Calculated properties

ordered HfMo$_{0.5}$W$_{0.5}$Si$_{4}$ in C222, No. 21, at the lattice parameters of Ti$_{2}$MoWSi$_{8}$
functional: PW91
computed energy gap: 0.0 eV

SbB$_{2}$N$_{3}$ in C2/m, No. 12
functional: LAK
computed energy gap: 0.8 eV

GeSe, two-dimensional structure, isotropic in-plane strain of -2%
functional: HSEsol
remark: doubtful: the k-points may have missed a band edge, or a crossing of bands
computed energy gap: 1.0 eV

WMoS4, sheet
functional: hybrid DFT (HSE06)
computed energy gap: 2.4 eV

ordered Ga$_{0.5}$Al$_{0.5}$As$_{0.5}$P$_{0.5}$ in Pmm2, No. 25, external pressure of 3 GPa
functional: B3LYP
computed energy gap: 2.5 eV

ordered MgSe$_{0.25}$Te$_{0.75}$ in P3m1, No. 156, +1% (0001) biaxial strain
functional: HSE06@PBE
computed energy gap: 2.7 eV

TeSe$_{3}$ in P4/mmm, No. 123
functional: WC
computed energy gap: 0.0 eV

Cu2GaAlO4 in P-3m1, on the lattice of Cu2InAlO4
functional: DFT (PBE)
computed energy gap: 0.7 eV
experiment: unstrained CuAl0.5Ga0.5O2 (alloy, R-3m): band gap 2.84 eV (optical absorption)

TaNb$_{2}$VO$_{10}$ in Pm, No. 6
functional: hybrid DFT (HSE06)
computed energy gap: 2.1 eV

anti-Ruddlesden-Popper Sr4P2O in I4/mmm, +4.5% biaxial strain in the (001) plane
functional: HSE06@PBE
computed energy gap: 1.8 eV

tetragonal PbTiO$_{3}$
functional: GW (G₀W₀@PBE)
computed energy gap: 3.6 eV

BaSn$_{2}$PAs in P4mm, No. 99, external pressure of 3 GPa
functional: DFT-LDA
computed energy gap: 0.0 eV

SiGe3O8 in C2, +2% uniaxial strain along [010]
functional: DFT (PBEsol)
computed energy gap: 3.7 eV

SrCd2As2 in P-3m1
functional: DFT-LDA
remark: doubtful: the gap is so narrow that the bands may be crossed or inverted
computed energy gap: 0.1 eV

W$_{2}$MoO$_{9}$ in Cmmm, No. 65, -1.2% uniaxial deformation along [010]
functional: HSE06@PBE
computed energy gap: 1.9 eV

MgPb$_{4}$Se$_{3}$Te$_{2}$ in Cm, No. 8
functional: HSE06@PBE
remark: doubtful: the k-points may have missed a band edge, or a crossing of bands
computed energy gap: 1.2 eV